Formula & Space group & Case & observed & Theory & Remark & Bulk modulus B [GPa] \\
\hline
Ti4N3 & R-3m & - & - & PET-MAD-S 1.6 (machine-learned potential) & - & 209 \\
Ba$_{2}$Ir$_{2}$Al$_{7}$Tl & No. 10 & - & - & PBEsol & - & 62 \\
FeCo$_{5}$Pd & No. 160 & - & - & EAM (force field) & - & 168 \\
Ru$_{3}$GaC & No. 221 & on the lattice of Co3GaC & - & HSE06 & - & 747 \\
TaW$_{6}$ & No. 12 & - & - & MACE-MPA-0 (machine-learned potential) & - & 354 \\
Al$_{4}$MnPd$_{5}$ & No. 123 & - & - & PBEsol & not the ground state & 167 \\
PtPd$_{2}$Ni$_{6}$ & No. 12 & - & - & EAM (force field) & - & 176 \\
CaIn$_{2}$CdCl$_{6}$ & No. 146 & - & - & PET-OMAD-S (machine-learned potential) & - & 26 \\
La$_{6}$BiSe$_{8}$ & No. 225 & - & - & HSE06 & - & 62 \\
KBaBi & No. 189 & - & - & r2SCAN & - & 22 \\
Ag3TeSe4 & Pm-3m & C2/m order with 50% unlike pairs & - & PET-OMAD-S (machine-learned potential) & - & 83 \\
Pd$_{4}$Cu$_{5}$ & No. 71 & - & - & r2SCAN & - & 172 \\
Ti$_{2}$MoNi & No. 123 & on the lattice of Ti2MoPd & - & PBEsol & - & 131 \\
ZrRu$_{7}$ & No. 225 & - & - & PBEsol & - & 294 \\
BaZnGe$_{2}$O$_{6}$ & No. 148 & on the lattice of SrZnGe2O6 & - & PBEsol & - & 144 \\
wurtzite MgS & No. 186 & started as wurtzite & MgS (Fm-3m): bulk modulus = 78.9 GPa (powder, high-pressure equation of state) & PET-OMAD-S (machine-learned potential) & - & 56 \\